DFT results

Within HISS, TmCuGe (space group P63mc) is found to have a DOS near E_F (about ±0.2 eV) of 0.129 states/eV per atom, a spin polarization near E_F of 18.61 % and a max. atomic spin moment m_s of 2.009 Bohr magnetons.
ZrNiSi3 (space group P2/m) was studied in MACE-MPA-0 (machine-learned potential), where its lowest q = 0 optical phonon frequency ν_opt (minus sign if imaginary) equals 38.94 cm⁻¹.
V2MoAl (space group P42/mmc) (ε = -1.5% along [110], all other strain components zero) was studied in DFT-r2SCAN, where its computed band gap E_g equals 0.00 eV.
AgNaZnSiTe4 (space group I-4) (using the AgCuZnSiTe4 cell parameters) was studied in vdW-DF3-opt1, where its computed smallest valence-to-conduction band gap at the same k-point equals 0.497 eV.
Within DFT-HSE06, ZrZnInAl (space group Pmmm) is found to have a V/N of 18.4 Å3/atom.
Y3TaCo8 (space group R3m) was studied in SevenNet-l3i5 (machine-learned potential), where its lowest q = 0 optical phonon frequency ν_opt (minus sign if imaginary) equals 40.76 cm⁻¹.
Within DFT-PBEsol, LiZn2AlO4 (space group I-42m) (remark: without LO-TO splitting) is found to have a highest optical phonon frequency at Γ of 699 cm⁻¹.
Within DFT-r2SCAN, Co2AlSi (space group Fm-3m) (in the ferromagnetic phase) is found to have a V/N of 10.8 Å3/atom.
Within DFT-PBEsol, CrGa (space group Pm-3m) (ε = +1.6% along [111], all other strain components zero) is found to have a mean distance to the closest neighbouring atom of 2.617 angstrom, a minimum first-shell distance around Cr of 2.617 angstrom and a maximum first-shell bond length around chromium of 2.654 angstrom.
MgPb5Se6 (space group R32) was studied in HLE17, where its hole effective mass (harmonic mean over directions) equals 0.354 mₑ.
Within MS-B86bl, Ba5SrLa2In8 (space group I4/mmm) is found to have a computed band gap E_g of 0.00 eV.
Within DFT-r2SCAN, UIn3 (space group Pm-3m) is found to have an incompressibility of 69 GPa.
InGa4P3Sb2 (space group Imm2) (uniaxial strain ∥ [001]: -0.8%) was studied in DFT-HSE06, where its computed smallest valence-to-conduction band gap at the same k-point equals 0.785 eV, its strain energy E_s equals 0.414 meV/atom and its uniaxial stress (tension positive) equals -0.638 GPa.
Within r²SCAN+rVV10, Y4Sb3Se (space group Pmm2) is found to have a DOS near E_F (about ±0.2 eV) of 0.337 states/eV per atom.
CuPbF6 (space group R-3) was studied in N12, where its DOS near E_F (about ±0.4 eV) equals 0.287 states/eV per atom, its spin polarization near E_F equals -98.38 % and its max. atomic spin moment m_s equals 0.733 Bohr magnetons.
Within PBEsol+DMFT, Co2OS (space group Pmmn) is found to have a largest persistent d-electron local moment in the paramagnet of 0.636 Bohr magnetons, a maximum short-time (τ = 0) d-shell moment of 1.559 Bohr magnetons and a ratio of the quasiparticle effective mass to the band mass of 2.274.
InGa5Sb3As3 (space group Pmm2) was studied in SCAN, where its computed band gap E_g equals 0.00 eV.
Within DFT-r2SCAN, ZnS (space group P63mc) (10 GPa) is found to have a lattice parameter a of 3.682 angstrom, a cell length c of 48.14 angstrom, a volumetric mass density of 4.580 g/cm3, a mean distance to the closest neighbouring atom of 2.255 angstrom, a minimum first-shell distance around Zn of 2.254 angstrom and a maximum first-shell bond length around zinc of 2.259 angstrom. Experiment gives ZnS (16-layer polytype, P63mc) at ambient pressure a = 3.82, c = 50.08 Å (diffraction). Experiment gives ZnS (phase not stated) at ambient pressure a density of 4.04 g/cm³.
SnPbMg2Se2Te2 (space group P3m1) was studied in DFT-r2SCAN, where its onset of the high-absorption region (α ≥ 10/μm) equals 2.311 eV, its reflectance R at λ = 589 nm equals 31.89 %, its RI at 589 nm equals 3.590, its extinction coefficient k at 589 nm equals 0.127, its RI at 193 nm equals 1.622 and its extinction coefficient k at 193 nm equals 1.598.
Within DFT-PBEsol, AuCu8 (space group I4/mmm) (remark: without LO-TO splitting) is found to have a highest optical phonon frequency at Γ of 239 cm⁻¹.
Within PET-OMat-S (machine-learned potential), Fe6ZnGe (space group P4/mmm) is found to have a G_Hill of 55.62 GPa, a Young's modulus (Voigt–Reuss–Hill average) of 147.1 GPa, an elastic modulus C11 of 164.7 GPa, an elastic modulus C12 of 122.4 GPa, an elastic modulus C13 of 124.7 GPa and an elastic modulus C33 of 165.8 GPa.
Within DFT-r2SCAN, NaAg2TlSe2 (space group P-3m1) (remark: doubtful: the gap is so narrow that the bands may be inverted) is found to have a hole effective mass (harmonic mean over directions) of 0.613 mₑ.
InAlCl6 (space group C2) (uniaxial strain ∥ [100]: +1.5%) was studied in rev-vdW-DF2, where its optical transition energy (median) equals 8.871 eV, its strain energy E_s equals 0.551 meV/atom and its uniaxial stress (tension positive) equals 0.643 GPa.
BaIn (space group P-1) was studied in SevenNet-0 (machine-learned potential), where its incompressibility equals 25 GPa.
Within r²SCAN+SOC, Ca2Nb2SnGe (space group Cmcm) (ε = +1% along [010], all other strain components zero) is found to have a DOS near E_F (about ±0.4 eV) of 0.610 states/eV per atom.
Within MACE-MPA-0 (machine-learned potential), BaPtIrGa2 (space group I-4m2) (remark: without LO-TO splitting) is found to have a highest optical phonon frequency at Γ of 197 cm⁻¹.
NaCaTlGe (space group F-43m) (on the lattice of NaCaTlSn) was studied in DFT-HSE06, where its computed band gap E_g equals 0.00 eV.
P3Cl14Br (space group I4/m) (-3% uniaxial strain along [110]) was studied in HSE12s, where its computed band gap E_g equals 2.85 eV.
3R-LaCuO2 ((11-20) plane strained biaxially by -1.5%) was studied in DFT-PBEsol (remark: doubtful), where its hole effective mass (harmonic mean over directions) equals 1.877 mₑ.
CuPo (space group F-43m) was studied in AM05, where its DOS near E_F (about ±0.2 eV) equals 0.742 states/eV per atom and its mean magnitude of the group velocity on the Fermi surface equals 6.296 10⁵ m/s.
Within DFT (LDA), Pb2NbIrO6 (space group P4/mmm) (ordered P4/mmm structure with 67% unlike-atom pairs) (remark: doubtful: it includes the strain energy of another functional's geometry) is found to have a relative energy E_rel (reference: Fm-3m ordering) of 39.44 meV/atom.
Within DFT-PBEsol, Mn3CdO4 (space group R-3m) is found to have a formation energy of -1.13 eV per atom.